Formula, Space group, Case, Method, Remark, Result, lab value
β-tin(II) sulfide, Cmcm, -, HSE06+D3, -, mean atomic volume 22.6 Å³ per atom, SnS (Pnma): volume 24.31 Å³/atom (diffraction)
Al2 N3 O1 P1, P2_1/m, -, DFT-r2SCAN, -, shear modulus μ 83 GPa; Young's modulus 218 GPa, -
Bi2 Fe1 Ga1 O6, R3, (0001) facet, r²SCAN+U, may be polar, specific surface energy 1.01 J/m², -
B1 Be1 N1 O1, P-6m2, -, r²SCAN+rVV10, -, ρ 2.37 g cm⁻³; formation energy with respect to competing phases 125 meV/atom; cohesive energy (E_coh) 6.53 eV per atom, -
CaC2, I4/mmm, -, DFT-r2SCAN, -, calculated energy gap 1.66 eV, -
As3 Sb1 Sn2, P-3m1, (01-12) facet, r²SCAN+rVV10, -, specific surface energy 0.54 J/m², -
V2Zn, Fmmm, spin-orbit: if heavy, DFT-r2SCAN, -, "ω_log (r2SCAN, with any SOC correction) 23.7 meV; clean-limit λ_L (r2SCAN, SOC-corrected where applicable) 49 nm; clean-limit coherence length (r2SCAN, with any SOC correction) 202 nm; relative spread of the superconducting gap over the Fermi surface (r2SCAN, with any SOC correction) 56 %; λ_ep⟨(ħω)²⟩ in r²SCAN, including any correction for spin–orbit coupling 345 meV²; defect-free depairing current density j_dp 21 MA/cm²", -
Ag2 Au3 Rb1, Cmmm, -, DFT-r2SCAN, -, mean atomic volume 22.3 Å³ per atom, -
Sc3GeB, Pm-3m, -, DFT-r2SCAN, -, shear modulus μ 77 GPa; Young's modulus 179 GPa, -
Hg2 Se4 Sn1, I-4, -, r²SCAN+rVV10, -, calculated energy gap 0.54 eV, -
MgBeMn2Ga4Mo3O16, P3m1, (11-20) surface, DFT-r2SCAN, -, E_vac − E_VBM 4.95 eV, -
Au1 In1 O2, R-3m, "temperature: 300, carriers: electrons, doping: 19", DFT-r2SCAN, -, effective polar-mode energy E_po 55 meV; longitudinal modulus C_L as entered in AMSET 188 GPa, -